hcp Ni [P63/mmc, #194], +1.5% shear strain between [0001] and [1-100] by rev-vdW-DF2 → density of states within about 0.2 eV of the Fermi level 2.050 states/eV per atom, mean Fermi velocity 2.054 10⁵ m/s, spin polarisation near the Fermi level -83.30 %, largest spin moment on one atom 0.619 μB, energy relative to the unstrained cell 0.445 meV/atom, shear stress 0.873 GPa [observed: unstrained Ni (Fm-3m): ordered moment 0.62 μB (for Ni, neutron scattering)]
C16H11N3 [P-1] by HSE06+D3 (remark: doubtful) → hole mass (harmonic mean over directions) 2.781 m_e